Simulation summary

When Bi2 O6 Sn1 Zn1 (R3) is calculated with DFT (PBEsol), the hole mass (harmonic mean over directions) is 2.067 m_e.
We ran PET-MAD-S 1.6+D3(BJ) (machine-learned potential) on cubic perovskite cesium lead triiodide (at a pressure of 4 GPa) and found that its volume is 42.5 Å³ per atom. In the lab, CsPbI3 (Pnma) at ambient pressure shows a volume of 44.39 Å³/atom (293 K, diffraction).
When Co2C (dicobalt carbide) (Pnnm) is calculated with PET-MAD-S 1.6 (machine-learned potential), the volume is 8.9 Å³ per atom. When it is measured, the volume is 9.38 Å³/atom (diffraction).
We ran r²SCAN+D3(BJ) on Ga1 In2 Se4 (P3m1) and found that its density of states within about 0.2 eV of the Fermi level is 0.430 states/eV per atom.
When α-silver antimony sulfide (C2/c) (-1.5% [001] uniaxial strain) is calculated with r2SCAN meta-GGA, the longest distance from Ag to its first shell of neighbours is 2.626 Å and the mean transverse strain is 0.593 %.
When Ga1 O3 Sc1 (P3m1) is calculated with r2SCAN meta-GGA, the calculated smallest direct gap is 2.249 eV.
We ran PW91 on ordered Hf0.4Zr0.6O2 (I4/mmm) (remark: doubtful) and found that its hole mass (harmonic mean over directions) is 0.723 m_e.
We ran GW (G₀W₀@PBE) on ordered Zr0.5Ti0.5O2 (Pc) and found that its calculated band gap is 4.68 eV. Measurements on Zr0.5Ti0.5O2 (alloy, Pbcn) find a band gap of 3.65 eV (diffuse reflectance at room temperature).
We ran DFT (PBEsol) on As3 Ga3 In1 Sb1 (Amm2) (under +3% shear between [010] and [100]) and found that its energy relative to the unstrained cell is 1.607 meV/atom and its shear stress is 0.677 GPa.
We ran MACE-MPA-0 (machine-learned potential) on Ca1 Cd1 Zn10 (P6/mmm) and found that its shear modulus (Hill average) is 18.19 GPa, its Young's modulus (Hill average) is 49.09 GPa, its elastic constant C11 is 72.54 GPa, its elastic constant C12 is 43.27 GPa, its elastic constant C13 is 38.90 GPa and its elastic constant C33 is 107.6 GPa.
We ran HSE06 hybrid DFT on a freestanding sheet of Mo1 S6 W2 and found that its electron affinity is 3.69 eV.
When Al1 Au1 Se2 (P-3m1) is calculated with MACE-MPA-0 (machine-learned potential), the elastic constant C11 is 78.29 GPa, the elastic constant C12 is 70.66 GPa, the elastic constant C13 is 67.59 GPa, the elastic constant C33 is 115.5 GPa and the elastic constant C44 is -61.16 GPa.
When Fe1 Ni6 Pt1 (Pmm2) ((001) biaxial strain, ε = +1%) is calculated with EAM (force field), the energy relative to the unstrained cell is 1.877 meV/atom and the mean in-plane stress, positive in tension is 2.645 GPa.
We ran PBE+D3 on ZnSiO3 (zinc metasilicate) (C2/m) and found that its calculated band gap is 3.09 eV.
When AlAs (aluminum arsenide) is calculated with GW (G₀W₀@PBE), the calculated smallest direct gap is 2.467 eV. In the lab, it shows a smallest direct gap of 2.9 eV (300 K).
We ran optB88-vdW on Bi1 Nb2 O10 Ta1 (Amm2) (lattice parameters set to TaNb2VO10 values) and found that its calculated band gap is 1.76 eV.
When As1 Ba1 Ce1 Na1 O6 (F-43m) is calculated with DFT (PBEsol), the energy of formation is -2.36 eV per atom.
When C (Fd-3m) is calculated with DFT (PBE), the mean electronic relative permittivity is 5.750, the long-wavelength refractive index (mean over directions) is 2.398 and the birefringence (extraordinary less ordinary index) is 0.000. Measurements on it find an electronic permittivity of 5.66 (diamond) and a refractive index of 2.38 (diamond, average index). Measurements on C (graphite, P63/mmc) find a size of the birefringence of 0.5 (single crystal).
When Cd1 Er1 Ga1 Y1 (F-43m) is calculated with PET-OMat-S (machine-learned potential), the energy of formation is -0.46 eV per atom.
When corundum-type chromium(III) oxide ((0001) biaxial strain, ε = -3%) is calculated with DFT (PBE), the net moment is 0.00 μB per atom.
We ran DFT (PBE) on ordered W0.75Mo0.25Si2 (Cmmm) ((100) biaxial strain, ε = -0.5%) and found that its volume is 13.5 Å³ per atom.
We ran DFT (PBEsol) on tetragonal PbTiO3 (P4mm) (remark: without LO-TO splitting) and found that its top optical phonon is 653 cm⁻¹. When PbTiO3 (P4mm) is measured, the highest zone-centre phonon is 794 cm⁻¹ (tetragonal, single crystal, A1(LO3) mode, Raman).
We ran r2SCAN meta-GGA on Sc5InAlN7 (Cm) and found that its hole mass (harmonic mean over directions) is 0.619 m_e.
We ran PW91 on Mo1 N2 Zr1 (P4/mmm) and found that its density of states within about 0.2 eV of the Fermi level is 0.619 states/eV per atom and its mean Fermi velocity is 4.953 10⁵ m/s.